hybrid DFT (HSE06) predicts that Au(O2)Cl in C2/c has a calculated min. direct gap of 1.07 eV, a calculated SOC-corrected band gap of 0.78 eV and a calculated SOC-corrected minimum direct gap of 1.00 eV.
r²SCAN+rVV10 predicts that the palladium gold fluoride Pd2AuF11 in Ibam has a calculated min. direct gap of 0.93 eV and a calculated SOC-corrected band gap of 0.92 eV.
hybrid DFT (HSE06) predicts that IrAsSe in P213 has a calculated min. direct gap of 2.53 eV, a calculated SOC-corrected band gap of 2.08 eV and a calculated SOC-corrected minimum direct gap of 2.48 eV.
hybrid DFT (HSE06) predicts that WH2Br6 in C2/c has a calculated min. direct gap of 1.31 eV.
hybrid DFT (HSE06) predicts that C17H21NO in P-1 has a calculated min. direct gap of 4.19 eV and a calculated SOC-corrected band gap of 4.19 eV.
hybrid DFT (HSE06) predicts that the lithium thallium tantalum sulfide LiTl2TaS4 in C2 has a calculated min. direct gap of 2.76 eV, a calculated SOC-corrected band gap of 2.35 eV and a calculated SOC-corrected minimum direct gap of 2.59 eV.
hybrid DFT (HSE06) gives Sr3Co(CN)3 in P63/m a calculated min. direct gap of 2.02 eV and a calculated SOC-corrected band gap of 1.69 eV.
DFT (r2SCAN) predicts that Ba5Sb2O10 in Cmc21 has a calculated min. direct gap of 3.52 eV and a calculated SOC-corrected band gap of 3.44 eV.
hybrid DFT (HSE06) predicts that C8H10Li4O13 in C2221 has a calculated min. direct gap of 6.44 eV and a calculated SOC-corrected band gap of 6.31 eV.
hybrid DFT (HSE06) gives gadolinium oxyhydroxide (GdO(OH)) in P21/m a calculated min. direct gap of 5.59 eV.
hybrid DFT (HSE06) predicts that the nickel iron tin oxide NiFeSnO4 in Imma has a calculated min. direct gap of 1.75 eV and a calculated SOC-corrected band gap of 1.63 eV.
hybrid DFT (HSE06) predicts that the lanthanum molybdenum oxide LaMoO4 in I41/a has a calculated min. direct gap of 1.78 eV.
r²SCAN+rVV10 predicts that BiInSnCl6 in P-31c has a calculated min. direct gap of 2.21 eV and a calculated SOC-corrected band gap of 1.45 eV.
hybrid DFT (HSE06) gives FrAuCl3 in I4/mmm a calculated min. direct gap of 1.13 eV, a calculated SOC-corrected band gap of 1.07 eV and a calculated SOC-corrected minimum direct gap of 1.10 eV.
hybrid DFT (HSE06) predicts that the copper nickel iron oxide CuNiFe4O8 in C2/m has a calculated min. direct gap of 2.48 eV.
hybrid DFT (HSE06) gives Y3Fe2Ga3O12 garnet a calculated min. direct gap of 4.06 eV.
r²SCAN+U predicts that the lithium cadmium neptunium fluoride Li2CdNpF8 in I-4 has a calculated min. direct gap of 2.46 eV and a calculated SOC-corrected band gap of 2.23 eV.
hybrid DFT (HSE06) gives CuInSiTe4 in I-4 a calculated min. direct gap of 1.90 eV, a calculated SOC-corrected band gap of 1.49 eV and a calculated SOC-corrected minimum direct gap of 1.61 eV.
hybrid DFT (HSE06) predicts that Ce2Te4O11 in C2/c has a calculated min. direct gap of 3.07 eV.
hybrid DFT (HSE06) predicts that the cesium rubidium palladium oxide Cs2RbPdO2 in Pnnm has a calculated min. direct gap of 1.85 eV.
hybrid DFT (HSE06) gives K2HgBr2Cl2 in Pbam a calculated min. direct gap of 3.28 eV, a calculated SOC-corrected band gap of 3.21 eV and a calculated SOC-corrected minimum direct gap of 3.21 eV.
r²SCAN+rVV10 predicts that C6H11N3 in C2/c has a calculated min. direct gap of 4.41 eV.
hybrid DFT (HSE06) predicts that barium hexathiohypodiphosphate (Ba2P2S6) in P21/c has a calculated min. direct gap of 4.30 eV and a calculated SOC-corrected band gap of 4.30 eV. In the lab, Ba2P2S6 (P21/c) shows a band gap of 4.3 eV (powder, 295 K, UV-vis diffuse reflectance).
DFT (r2SCAN) predicts that the thallium bismuth neptunium oxide TlBi2NpO8 in C2/m has a calculated min. direct gap of 0.25 eV and a calculated SOC-corrected band gap of 0.11 eV.
hybrid DFT (HSE06) gives BiSbTeO6 in P-31c a calculated min. direct gap of 2.30 eV, a calculated SOC-corrected band gap of 1.88 eV and a calculated SOC-corrected minimum direct gap of 2.07 eV.
hybrid DFT (HSE06) predicts that Ca2MnO3(PO4) in Cm has a calculated min. direct gap of 3.39 eV.
hybrid DFT (HSE06) predicts that Ag2NpBr5 in P1 has a calculated min. direct gap of 3.09 eV.
hybrid DFT (HSE06) predicts that the manganese scandium indium selenide MnScInSe3 in Cmcm has a calculated min. direct gap of 1.87 eV.
hybrid DFT (HSE06) predicts that BaTiPdAs2 in I-4m2 has a calculated min. direct gap of 0.50 eV, a calculated SOC-corrected band gap of 0.38 eV and a calculated SOC-corrected minimum direct gap of 0.49 eV.
hybrid DFT (HSE06) gives RbEr(SO4)2 in P-3 (remark: 4f levels left out) a calculated min. direct gap of 7.68 eV.
hybrid DFT (HSE06) predicts that NaSrSb in P-62m has a calculated min. direct gap of 1.58 eV, a calculated SOC-corrected band gap of 1.43 eV and a calculated SOC-corrected minimum direct gap of 1.43 eV.
hybrid DFT (HSE06) gives the cesium scandium neptunium sulfide CsScNpS5 in Cmcm a calculated min. direct gap of 1.88 eV.